Calculations on cubic W₃Mn [Fm-3m, No. 225] with DFT-r2SCAN yield an atomic volume of 15.1 Å^3/atom.
Calculations on monoclinic Bi₈TiF₆ [C2/m, No. 12] with DFT-r2SCAN yield an atomic volume of 26.5 Å^3/atom.
With DFT-r2SCAN, we obtain for Th2Pt4InSn [P-3m1] an atomic volume of 21.6 Å^3/atom.
Calculations on tetragonal Cu₂Ga₃AsSe₂S₂ [I-4m2, No. 119] with DFT-r2SCAN yield an atomic volume of 20.6 Å^3/atom.
Calculations on cubic Li₁₂Mg₃Si₄ [I-43d, No. 220] with DFT-r2SCAN yield an atomic volume of 16.0 Å^3/atom. In the lab, it shows a volume of 16.06 Å³/atom (diffraction).
With r2SCAN+rVV10, we obtain for triclinic C₁₂H₁₁BNF₃ [P1, No. 1] an atomic volume of 9.9 Å^3/atom.
Calculations on BAs [P42/mnm] with DFT-r2SCAN yield an atomic volume of 14.4 Å^3/atom. As measured, BAs (F-43m) has a volume of 13.63 Å³/atom (diffraction).
Calculations on monoclinic La₂RuIrB₂ [P2₁, No. 4] with DFT-PBEsol yield an atomic volume of 18.6 Å^3/atom.
Calculations on orthorhombic InAsS [Pnma, No. 62] with r2SCAN+rVV10 yield an atomic volume of 24.4 Å^3/atom.
Calculations on trigonal InBi₉Sb₂ [P-3m1, No. 164] with r2SCAN+rVV10 yield an atomic volume of 32.4 Å^3/atom.
Calculations on Ba2WO5 [Pca21] with DFT-r2SCAN yield an atomic volume of 17.9 Å^3/atom.
With DFT-r2SCAN, we obtain for tetragonal KNa₃Ba₄Mg₄Ga₄Se₁₆ [I-4, No. 82] an atomic volume of 27.9 Å^3/atom.
With r2SCAN+U, we obtain for rhombohedral ZnMnTi₂O₆ [R3, No. 146] an atomic volume of 10.5 Å^3/atom.
With DFT-PBEsol, we obtain for monoclinic Ti₇O₈N₃ [C2/m, No. 12] an atomic volume of 10.6 Å^3/atom.
Calculations on rhombohedral Ti₃Mo₄C₇ [R-3m, No. 166] with DFT-r2SCAN yield an atomic volume of 10.1 Å^3/atom.
With r2SCAN+U, we obtain for cubic BaSrMn₂O₆ [Fm-3m, No. 225] an atomic volume of 11.5 Å^3/atom.
With DFT-HSE06, we obtain for Al4SiCN4 [Cmc21] an atomic volume of 10.4 Å^3/atom.
With DFT-r2SCAN, we obtain for ScSe2 [Pnnm] an atomic volume of 24.5 Å^3/atom.
With r2SCAN+rVV10, we obtain for Be5Te4S [I-4m2] an atomic volume of 20.6 Å^3/atom.
With r2SCAN+rVV10, we obtain for Sr3Ge2N2 [P21/m] an atomic volume of 22.0 Å^3/atom. When Sr3Ge2N2 (P21/m) is measured, the volume is 22.34 Å³/atom (diffraction).
Calculations on monoclinic K₈Pr₆Se₃S₁₂ [P2, No. 3] with r2SCAN+rVV10 yield an atomic volume of 28.3 Å^3/atom.
Calculations on cubic ScTc₂ [Fd-3m, No. 227] with DFT-r2SCAN yield an atomic volume of 16.8 Å^3/atom.
With HSEsol, we obtain for orthorhombic ordered Ge₀.₇₅Si₀.₂₅O₂ [Cmmm, No. 65] an atomic volume of 8.7 Å^3/atom.
With r2SCAN+rVV10, we obtain for monoclinic Li₂BiSbSe₄ [C2, No. 5] an atomic volume of 23.9 Å^3/atom.